DFT results

- (10-10)-oriented CuY3Mg3Ge2 surface (space group P-62m), d_slab = 6.2 Å: HSE06 computed band gap 0.00 eV
- Cr2FeS4 (space group C2/m): PBEsol lattice constant a 11.43 Å, lattice constant b 3.101 Å, lattice constant c 5.627 Å, density 5.299 g/cm³, mean distance to the nearest neighbour 2.229 Å, β of the conventional cell 115.2 ° [experimental value: a = 12.84, b = 3.44, c = 5.94 Å (X-ray diffraction, on the paper's own axes), density 4.19 g/cm³ (Cr3S4 type)]
- Sn3Pb3Se2Te4 (space group Cm): HSE06 computed widest gap near the Fermi level 0.685 eV, computed gap between filled and empty levels 0.685 eV
- MgInAlO4 (space group Cm): DD-RSH-CAM computed widest gap near the Fermi level 5.848 eV, computed gap between filled and empty levels 5.848 eV
- Bi2SnIn2 (space group C2/m), Tl substituting for In (TlIn) (2-fold site), 1 out of 12: HSE06 (remark: doubtful) density of states within about 0.4 eV of the Fermi level 0.403 states/eV per atom
- HfTeHI (space group R3m), isolated sheet, 1-layer-thick film: HSE06+D3(BJ) computed smallest direct gap 2.650 eV, hole mass (harmonic mean over directions) 0.614 m_e
- In3ScS6 (space group R3), Se substituting for S (SeS) (site 2 of 2), 1 out of 18: PET-OMat-S (machine-learned potential) substitution energy 0.22 eV
- ordered ScP0.5As0.5 (space group R-3m): r²SCAN volume 19.6 Å³ per atom
- TiMnRh2 (space group P4/mmm), (110) surface, 8.7 Å film: r²SCAN work function 4.55 eV
- Li2EuGeS4 (space group I-42m), (100) surface, 13.0 Å film: r²SCAN ionization potential 4.53 eV
- HgS (space group P42/mnm), (001) surface, 12.5 Å film: r²SCAN mean distance to the nearest neighbour 2.447 Å, distance between the film's outermost nuclei 10.94 Å, shortest distance between two atoms 2.405 Å
- BSi2P (space group I-42d), As substituting for P (AsP), 1 out of 16: HSE06 (remark: doubtful: it includes the strain energy of another functional's geometry) substitution energy 0.48 eV
- Ru6NbTa2Ti3 (space group P-3m1), Zr substituting for Ta (ZrTa), 1 out of 8: PBEsol substitution energy -0.55 eV
- Pt4HfScSi2 (space group Amm2): r²SCAN lattice constant a 6.911 Å, lattice constant b 3.790 Å, lattice constant c 9.698 Å
- ordered Hg0.375Zn0.625S0.375Se0.625 (space group P3m1), neutral Se antisite on the Zn site (SeZn) (site 4 of 5), vs. pure elements, 48 atoms/cell: HSE06 formation energy 3.38 eV
- (11-20)-oriented ordered Mg0.5Hg0.5Te surface (space group P3m1), d_slab = 4.6 Å: TM surface energy 0.25 J/m²
- AlPtNb6 (space group Pm-3), Sn substituting for Al (SnAl), 1 out of 4: r2SCAN+SOC density of states within about 0.4 eV of the Fermi level 1.094 states/eV per atom
- Sc5GaN6 (space group Pmmm): HISS computed widest gap near the Fermi level 1.949 eV, computed gap between filled and empty levels 1.949 eV
- Y2PdGa (space group P4/mmm): PBEsol lowest optical phonon at the zone centre (negative if imaginary) 82.42 cm⁻¹
- Ga2Al3N4P (space group R3m), C substituting for N (site 3 of 4), 1 in 12: r2SCAN+D4+SOC density of states within about 0.4 eV of the Fermi level 0.041 states/eV per atom
- ZrS2Br2, neutral S vacancy (site 1 of 2) in a sheet, 30-atom cell, from the pure elements: r²SCAN formation energy 0.32 eV
- Sn2Au9Ca3 (space group C2/m), neutral Au antisite on the Sn site (AuSn), vs. pure elements, 28 atoms/cell: PBEsol formation energy 0.39 eV
- ordered W0.5Mo0.5SSe (space group Pmm2), neutral Mo antisite on the Se site (MoSe) (next to 2 Mo and 1 W), 24-atom supercell: HSE06 computed gap between filled and empty levels 0.196 eV, net spin moment of the cell 2 μB, largest spin moment on one atom 1.948 μB
- (001)-oriented MnScGe surface (space group I4/mmm), d_slab = 20.1 Å: PBEsol+DMFT largest lasting moment of a d shell in the paramagnet 2.044 μB, largest instantaneous moment of a d shell 2.712 μB